* Sr3SbBO3 (No. 194): DFT (r2SCAN) shear modulus 39 GPa, Young's modulus 95 GPa
* ScFeSi (No. 62): DFT (r2SCAN) shear modulus 70 GPa, Young's modulus 173 GPa
* ScPt3 (No. 194): DFT (r2SCAN) shear modulus 93 GPa, Young's modulus 245 GPa
* Mg3Sb2 (P-3m1): DFT (r2SCAN) shear modulus 19 GPa, Young's modulus 51 GPa; vs measured: shear modulus = 15.7 GPa (resonant ultrasound spectroscopy), Young's modulus = 41 GPa (approximate value)